First-principles data

Gd3Rh3Al8 (space group Immm) / PBE+U / largest atomic spin magnetic moment 6.970 μ_B
corundum-type chromia, +1% (0001) biaxial strain / PBEsol+U / largest atomic spin magnetic moment 2.936 μ_B [expt.: unstrained Cr2O3 (R-3c): ordered moment = 2.48 μB (for Cr, spherical neutron polarimetry)]
LaVSn$_2$O$_7$ (space group Cmme) / PBE+U / largest atomic spin magnetic moment 1.880 μ_B
LiMnF$_3$ (space group P6$_3$22) / PBE+U (remark: not the ground state) / largest atomic spin magnetic moment 4.588 μ_B